Calculated properties

a hydrogen-like model (on r2SCAN's band mass) gives the Ag interstitial (Ag<sub>i</sub>) in Cu<sub>6</sub>S<sub>8</sub>Se<sub>4</sub>Sn<sub>3</sub>Zn<sub>3</sub> (#8) (remark: a hydrogen-like estimate) an E<sub>C</sub> − E<sub>D</sub> of 0.01 eV and a depth of the deepest CTL from the closest band edge of 0.01 eV.
r2SCAN gives Ag16Cd8IrSi7O32 (P1) a computed electronic band gap of 0.00 eV.
r2SCAN gives the (111) surface of Y3Si2 (P4/mbm) a surface formation energy of 1.26 J m-2.
r2SCAN gives N<sub>3</sub>NaSi<sub>2</sub> (#36) a mean atomic volume of 10.5 Å³ per atom. In experiments on N3NaSi2 (Cmc21), the volume is 10.59 Å³/atom (293 K, diffraction).
PBEsol predicts that the (013) surface of La3Ni4Si4 (Immm) (no spin) has a WF of 3.02 eV.
r2SCAN+rVV10 predicts that CGa<sub>3</sub>N<sub>3</sub>Si (#6) has an electron band mass of 0.26 m_e.
r2SCAN predicts that AlSi<sub>2</sub>Zr<sub>2</sub> (#71) has a surface energy γ of the lowest-energy face in its most stable termination of 1.47 J m-2 and a work function ϕ of the energetically favoured termination of the easiest-to-form crystal face of 4.37 eV.
r2SCAN predicts that AgGd<sub>2</sub>Os (#225) has a bulk modulus B of 101 GPa.